{"compound": "SrMg2SnH8", "space_group": "P-3m1", "method": "HSE03", "calculated band gap [eV]": 1.60}
{"compound": "SbI3", "space_group": "P63", "system": "under uniaxial strain of -3.6% in the [11-20] direction", "method": "rev-vdW-DF2", "volume [Å³/atom]": 40.4, "experiment": "unstrained SbI3 (R-3): volume = 42.20 Å³/atom (diffraction)"}
{"compound": "SrPbZr2O6", "space_group": "Pmm2", "system": "-2.4% uniaxial strain along [010]", "method": "HSE06@PBE", "remark": "doubtful: the step to a band edge, which was taken from another method's bands, may not hold here", "calculated band gap [eV]": 4.86}
{"compound": "CdNiO2", "space_group": "R-3m", "method": "PET-OMat-S (machine-learned potential)", "shear modulus (Hill average) [GPa]": 64.41, "Young's modulus (Hill average) [GPa]": 169.9, "elastic constant C11 [GPa]": 248.1, "elastic constant C12 [GPa]": 114.3, "elastic constant C13 [GPa]": 107.1, "elastic constant C33 [GPa]": 255.9}
{"compound": "PtTaS4", "space_group": "P2/m", "method": "PBE+D3(BJ)", "lattice constant a [Å]": 5.484, "lattice constant b [Å]": 3.499, "lattice constant c [Å]": 5.977, "density [g/cm³]": 7.302, "mean distance to the nearest neighbour [Å]": 2.428, "β of the conventional cell [°]": 90.50}
{"compound": "In2PtLi", "space_group": "Fm-3m", "method": "PET-OMAD-S (machine-learned potential)", "remark": "without LO-TO splitting", "top optical phonon [cm-1]": 302}
{"compound": "Al2AsSb", "space_group": "R3m", "method": "PBE", "volume [Å³/atom]": 26.7}
{"compound": "VTiO4", "space_group": "I-4m2", "method": "PBE", "density of states within about 0.2 eV of the Fermi level [states/eV per atom]": 0.549, "spin polarisation near the Fermi level [%]": 95.45, "largest spin moment on one atom [μB]": 0.977}
{"compound": "Cd6S4SeTe", "space_group": "P3m1", "method": "PBEsol", "energy of formation [eV/atom]": -0.56}
{"compound": "Pb2SiSe4", "space_group": "P21/c", "system": "under uniaxial strain of +1% in the [001] direction", "method": "r2SCAN", "volume [Å³/atom]": 30.0, "experiment": "unstrained Pb2SiSe4 (P21/c): volume = 27.97 Å³/atom (diffraction)"}
{"compound": "MoNb2Ta2C5", "space_group": "R-3m", "system": "under biaxial strain of +1% in the (0001) plane", "method": "PBE", "density of states within about 0.2 eV of the Fermi level [states/eV per atom]": 0.418, "energy relative to the unstrained cell [meV/atom]": 3.902, "mean in-plane stress, positive in tension [GPa]": 5.623}
{"compound": "VZrHf2Si4", "space_group": "Pmmm", "system": "under 12 GPa", "method": "MACE-MPA-0 (machine-learned potential)", "volume [Å³/atom]": 15.1}
{"compound": "HfGe3O8", "space_group": "P2", "method": "SCAN", "remark": "doubtful", "hole mass (harmonic mean over directions) [m_e]": 1.918}
{"compound": "ScCuF2I2", "space_group": "P4mm", "method": "PBE+D3(BJ)", "volume [Å³/atom]": 21.3}
{"compound": "Mn2GaAlIn2", "space_group": "P4mm", "method": "PBEsol", "remark": "not the ground state", "calculated band gap [eV]": 0.00}
{"compound": "Al2InSc3N6", "space_group": "P3m1", "method": "PBEsol", "lattice constant a [Å]": 3.092, "lattice constant c [Å]": 15.15, "density [g/cm³]": 5.134, "mean distance to the nearest neighbour [Å]": 2.167, "shortest distance from Sc to its first shell of neighbours [Å]": 2.189, "longest distance from Sc to its first shell of neighbours [Å]": 2.214}
{"compound": "cubic diamond (C)", "system": "under biaxial strain of -1.5% in the (001) plane", "method": "PBEsol", "density [g/cm³]": 3.650, "mean distance to the nearest neighbour [Å]": 1.526, "shortest distance from C to its first shell of neighbours [Å]": 1.526, "longest distance from C to its first shell of neighbours [Å]": 1.526, "strain normal to the (001) plane [%]": 0.396, "experiment": "unstrained C (diamond, Fd-3m): density = 3.51 g/cm³ (type IIa)"}
{"compound": "Mn3Sb", "space_group": "Pm-3m", "method": "PBE", "volume [Å³/atom]": 13.8}
{"compound": "NiCo3Si8", "space_group": "Cmmm", "system": "under 8 GPa", "method": "RPBE", "density of states within about 0.4 eV of the Fermi level [states/eV per atom]": 0.266}
{"compound": "Heusler SnMnNi2", "space_group": "Fm-3m", "method": "PW91", "net moment [μB/atom]": 0.99, "experiment": "saturation moment per atom = 0.97 μB (low-temperature magnetization)"}
{"compound": "BiSbSe2Te", "system": "freestanding sheet, biaxial strain ε∥ = -1%", "method": "PBEsol", "energy relative to the unstrained cell [meV/atom]": 1.830, "mean in-plane stress, positive in tension [N/m]": -0.881}
{"compound": "WBi2O6", "space_group": "Cmce", "method": "MACE-MPA-0 (machine-learned potential)", "volume [Å³/atom]": 14.2, "experiment": "WBi2O6 (Pca21): volume = 13.53 Å³/atom (296 K, diffraction)"}
{"compound": "In5Cl9", "space_group": "R-3c", "system": "at 1.5 GPa", "method": "revTPSS", "hole mass (harmonic mean over directions) [m_e]": 2.056}
{"compound": "MoNb", "space_group": "R-3m", "method": "LDA", "volume [Å³/atom]": 16.4}
{"compound": "ReMoS2Te2", "space_group": "P-6m2", "method": "PBE+D3(BJ)", "density of states within about 0.2 eV of the Fermi level [states/eV per atom]": 0.354}
{"compound": "BiNbLi2O6", "space_group": "R-3", "system": "under biaxial strain of +1.5% in the (0001) plane", "method": "SevenNet-0 (machine-learned potential)", "volume [Å³/atom]": 12.0}
{"compound": "Ca2SrF6", "space_group": "I4/mmm", "system": "under biaxial strain of +2% in the (001) plane", "method": "LDA", "volume [Å³/atom]": 13.7}
{"compound": "α-Ga2O3", "system": "under uniaxial strain of +1.5% in the [1-100] direction", "method": "GW (G0W0 from PBE)", "calculated smallest direct gap [eV]": 4.629, "experiment": "unstrained Ga2O3 (α (corundum), R-3c): smallest direct gap = 5.3 eV"}
{"compound": "TiPtSiGe", "space_group": "Pmc21", "system": "+4.5% biaxial strain in the (001) plane", "method": "PET-OMAD-S (machine-learned potential)", "remark": "doubtful: it relaxed to a cell whose proportions differ from the given one's by over 8%", "energy relative to the unstrained cell [meV/atom]": 29.91, "mean in-plane stress, positive in tension [GPa]": 6.297}
{"compound": "NiBr2", "system": "freestanding sheet, uniaxially strained in-plane by +2%, normal to a shortest lattice vector", "method": "PBE", "net moment [μB/atom]": 0.67}
{"compound": "OsZrBa2O6", "space_group": "Fm-3m", "system": "under 1.5 GPa", "method": "LAK", "net moment [μB/atom]": 0.20}
{"compound": "RuO4", "space_group": "C2/c", "system": "under uniaxial strain of +1.6% in the [001] direction", "method": "HSE06@PBE", "calculated band gap [eV]": 3.71}